{"compound": "rock salt KCl", "system": "(001) face, 12.4 Å thick film", "method": "PBE+D3(BJ)", "electron affinity [eV]": 1.17, "lab value": "KCl (Fm-3m): electron affinity = 0.4 eV"}
{"compound": "InI", "space_group": "Cmcm", "system": "(001) face, 11.7 Å thick film", "method": "revTPSS", "electron affinity [eV]": 3.46}
{"compound": "beta-GaSe", "space_group": "P63/mmc", "system": "sheet, 3 layers", "method": "PBE+D3(BJ)", "electron affinity [eV]": 4.02, "lab value": "GaSe (phase not stated): electron affinity = 3.35 eV"}
{"compound": "alpha-GeSe", "space_group": "Pnma", "system": "sheet, 3 layers", "method": "rev-vdW-DF2", "electron affinity [eV]": 3.82, "lab value": "GeSe (Pnma): electron affinity = 4.27 eV (ionisation energy less the band gap)"}